Simulation summary

Calculations on CuGeAsS [R3m] with r²SCAN yield a B/G of 1.90, a P-wave velocity VP of 5.08 km s⁻¹, a shear wave velocity of 2.82 km s⁻¹, an average sound velocity of 3.14 km s⁻¹, a θ_Debye of 344 K and a minimum lattice thermal conductivity of 0.81 W/m-K.
Calculations on LaPdScTe3 [P21/m] with r²SCAN+rVV10 (remark: metallic, and in good metals electrons carry most of the heat) yield a B/G of 2.35, a P-wave velocity VP of 3.57 km s⁻¹, a shear wave velocity of 1.86 km s⁻¹, an average sound velocity of 2.08 km s⁻¹, a θ_Debye of 206 K and a minimum lattice thermal conductivity of 0.45 W/m-K.
With r²SCAN, we obtain for Pd4Te [#43] (remark: metallic, and in good metals electrons carry most of the heat) a B/G of 6.29, a P-wave velocity VP of 3.86 km s⁻¹, a shear wave velocity of 1.40 km s⁻¹, an average sound velocity of 1.59 km s⁻¹, a θ_Debye of 185 K and a minimum lattice thermal conductivity of 0.57 W/m-K.
Calculations on Sc2GaB2 [#65] with r²SCAN (remark: metallic, and in good metals electrons carry most of the heat) yield a B/G of 1.14, a P-wave velocity VP of 7.82 km s⁻¹, a shear wave velocity of 4.97 km s⁻¹, an average sound velocity of 5.46 km s⁻¹, a θ_Debye of 687 K and a minimum lattice thermal conductivity of 1.8 W/m-K.
Calculations on Ni5B16 [#51] with r²SCAN (remark: metallic, and in good metals electrons carry most of the heat) yield a B/G of 1.55, a P-wave velocity VP of 9.68 km s⁻¹, a shear wave velocity of 5.70 km s⁻¹, an average sound velocity of 6.32 km s⁻¹, a θ_Debye of 968 K and a minimum lattice thermal conductivity of 3.1 W/m-K.
With r²SCAN, we obtain for NbNi9Sn2 [#123] (remark: metallic, and in good metals electrons carry most of the heat) a B/G of 2.20, a P-wave velocity VP of 5.76 km s⁻¹, a shear wave velocity of 3.06 km s⁻¹, an average sound velocity of 3.42 km s⁻¹, a θ_Debye of 441 K and a minimum lattice thermal conductivity of 1.2 W/m-K.
As measured, La3ZrSb5 (P63/mcm) has a Debye temperature of 233 K (calorimetric, relaxation calorimetry). With r²SCAN+rVV10, we obtain for La3ZrSb5 [#193] (remark: metallic, and in good metals electrons carry most of the heat) a B/G of 1.79, a P-wave velocity VP of 4.00 km s⁻¹, a shear wave velocity of 2.27 km s⁻¹, an average sound velocity of 2.52 km s⁻¹, a θ_Debye of 246 K and a minimum lattice thermal conductivity of 0.51 W/m-K.
Calculations on uranyl selenate [#14] with r²SCAN yield a B/G of 1.00, a P-wave velocity VP of 2.99 km s⁻¹, a shear wave velocity of 1.96 km s⁻¹, an average sound velocity of 2.14 km s⁻¹, a θ_Debye of 255 K and a minimum lattice thermal conductivity of 0.61 W/m-K.
With r²SCAN, we obtain for CaPdSn3 [#107] (remark: metallic, and in good metals electrons carry most of the heat) a B/G of 5.08, a P-wave velocity VP of 3.56 km s⁻¹, a shear wave velocity of 1.40 km s⁻¹, an average sound velocity of 1.59 km s⁻¹, a θ_Debye of 161 K and a minimum lattice thermal conductivity of 0.41 W/m-K.
With r²SCAN, we obtain for Rb2SrTa2O7 [I4/mmm] a B/G of 1.82, a P-wave velocity VP of 5.00 km s⁻¹, a shear wave velocity of 2.82 km s⁻¹, an average sound velocity of 3.14 km s⁻¹, a θ_Debye of 378 K and a minimum lattice thermal conductivity of 0.97 W/m-K.
Calculations on CrNiRhIr [#25] with r²SCAN (remark: metallic, and in good metals electrons carry most of the heat) yield a B/G of 1.72, a P-wave velocity VP of 5.58 km s⁻¹, a shear wave velocity of 3.20 km s⁻¹, an average sound velocity of 3.55 km s⁻¹, a θ_Debye of 451 K and a minimum lattice thermal conductivity of 1.2 W/m-K.
In experiments on LaPd2As2 (I4/mmm), the Debye temperature is 261 K (calorimetric, low-temperature specific heat). Calculations on LaPd2As2 [#139] with r²SCAN (remark: metallic, and in good metals electrons carry most of the heat) yield a B/G of 2.75, a P-wave velocity VP of 4.43 km s⁻¹, a shear wave velocity of 2.19 km s⁻¹, an average sound velocity of 2.46 km s⁻¹, a θ_Debye of 272 K and a minimum lattice thermal conductivity of 0.68 W/m-K.